Calculated properties

[AM05] Ti2ZnSi [P4/mmm]: DOS near E_F (about ±0.2 eV) = 0.669 states/eV per atom, average band velocity magnitude at E_F = 3.651 10⁵ m/s
[DFT-r2SCAN] Fe2Al3Ga [C2]: shortest Ga–neighbor distance in the first coordination shell = 2.495 angstrom, longest Ga bond length in the first coordination shell = 2.680 angstrom
[mBEEF] Co2N (dicobalt nitride) [Pnnm], +2.4% biaxial strain in the (001) plane: DOS near E_F (about ±0.2 eV) = 0.764 states/eV per atom, strain energy per atom = 13.18 meV per atom, average in-plane normal stress (+ tensile, − compressive) = 9.492 GPa
[DFT (LDA)] Ti2O (dititanium oxide) [Cmcm]: ΔE_f = -2.1 eV/atom
[DFT (LDA)] SiSn [Pmma], at 4 GPa: mean atomic volume = 25 A^3/atom
[DD-PBE0] HfK2PbTe4 [P2/m], at 1 GPa: calculated bandgap energy = 0.8 eV
[DFT (LDA)] wurtzite BeSe [P63mc], -1.5% biaxial strain in the (11-20) plane: calculated smallest direct gap = 4.004 eV; vs experiment: unstrained BeSe (zincblende, F-43m): smallest direct gap = 5.5 eV (direct gap at zone centre)
[DFT-HSE06] Ga2LaMgPd [F222]: mean atomic volume = 21 A^3/atom
[DFT-PBEsol] CuNb2Pt [I4/mmm] (remark: without LO-TO splitting): ω_max(Γ) = 254 cm^-1
[r2SCAN+D3(BJ)-ATM] GaIn3N7Sc3 [R3m], +1% biaxial strain in the (0001) plane: calculated bandgap energy = 1.1 eV
[DFT-r2SCAN] BCCo2In2Ni4 [I4/mmm]: lowest ω_opt(Γ) (< 0 if imaginary) = 79.73 cm^-1
[DFT-r2SCAN] HgMg2STe2 [Imm2]: effective mass of electrons = 0.17 m0
[PET-MAD-S 1.6 (machine-learned potential)] Sr2LaAgF8 [I4/mmm]: lowest ω_opt(Γ) (< 0 if imaginary) = 80.86 cm^-1
[GAM] BiS4Ta [I4_1/a]: ΔE_f = -0.3 eV/atom
[r2SCAN+D4] CsKAuSb [P21/m], at 2 GPa: lowest ω_opt(Γ) (< 0 if imaginary) = 40.59 cm^-1
[DFT-r2SCAN] Mo5Ta [Cmmm], at 15 GPa: mean atomic volume = 15 A^3/atom
[DFT-HSE06] Mn2As (dimanganese arsenide) [P4/nmm], +3% uniaxial strain along [100]: mean atomic volume = 18 A^3/atom; vs experiment: unstrained Mn2As (P4/nmm): volume = 14.86 Å³/atom (diffraction)
[DFT-r2SCAN] GaInS2 [Pmn2_1]: longest S bond length in the first coordination shell = 2.536 angstrom
[DFT-PBEsol] Au5Cu [P4/mmm]: bulk resistivity × MFP, c direction = 9.219 10⁻¹⁶ Ω m²
[DFT-HSE06] BaC2Fe2 [I4/mmm], +3% biaxial strain in the (001) plane: lowest ω_opt(Γ) (< 0 if imaginary) = 83.69 cm^-1
[evGW@r2SCAN] gamma-InSe [R3m], +1.12% shear strain between [1-100] and [11-20]: calculated bandgap energy = 1.5 eV; vs experiment: unstrained InSe (γ, R3m): band gap = 1.29 eV
[DFT-PBEsol] RbGeSbBr6 [P312]: ΔE_f = -1.0 eV/atom
[DFT-PBEsol] HgNb3 [Pm-3n]: B_0 = 179 GPa
[DFT-HSE06] CoRuSi3V [R3m], at 6 GPa: DOS near E_F (about ±0.2 eV) = 0.380 states/eV per atom
[PET-OMat-S (machine-learned potential)] Mg4NbO5 [I4/m]: elastic tensor component C44 = 73.89 GPa, ν_H = 0.257, longitudinal wave velocity of the polycrystalline aggregate = 7.659 km s⁻¹, transverse acoustic velocity v_T in polycrystalline form = 4.380 km s⁻¹, Debye temperature (elastic) = 662.9 K
[DFT (LDA)] NbRh2 [Cmcm], on the lattice of WRh2: DOS near E_F (about ±0.2 eV) = 0.930 states/eV per atom
[BLYP] Ag2S5Sb2Se [Cm]: calculated bandgap energy = 0.0 eV
[DFT (LDA)] FeNi2Te4 [C2/m], +3% biaxial strain in the (001) plane, other dimensions held: calculated bandgap energy = 0.0 eV
[PBEsol+DMFT] Sc3RuLi2 [P4/mmm]: largest local d moment surviving at long times in the paramagnet = 0.044 Bohr magnetons, largest unscreened (instantaneous) d-shell local moment = 1.441 Bohr magnetons, mass enhancement m*/m = 1.005
[DFT-PBEsol] AuBa2P2Pd [P-6m2], at 2 GPa: mean atomic volume = 24 A^3/atom
[DFT-r2SCAN] Au4SSe2TeTl4 [Imm2] (remark: without LO-TO splitting): ω_max(Γ) = 319 cm^-1
[PET-MAD-S 1.6 (machine-learned potential)] LaPdRhTi2 [Fmm2]: max. Γ phonon freq. (computed cell) = 307.4 cm^-1